Computed values

tetragonal Pu2BaNa2O7 [I4/mmm]; r2SCAN shifted to the HSE06 gap; refractive index at 589 nm (across c): 2.13; refractive index at 589 nm (along c): 2.14
trigonal Pt2PdCaSi2 [P-3m1]; DFT (r2SCAN); colour CIELAB (L*): 83; colour CIELAB (a*): -1; colour CIELAB (b*): 9; colour CIELAB (C*): 9
B2 thorium monoarsenide; DFT (r2SCAN); volume: 24.5 Å³/atom [experiment: ThAs (Fm-3m): volume 26.62 Å³/atom (diffraction)]
Hf3Mn2Fe7 [R-3m]; DFT (r2SCAN); mean Bader charge (Hf): 1.42 e; mean Bader charge (Mn): -0.19 e; mean Bader charge (Fe): -0.55 e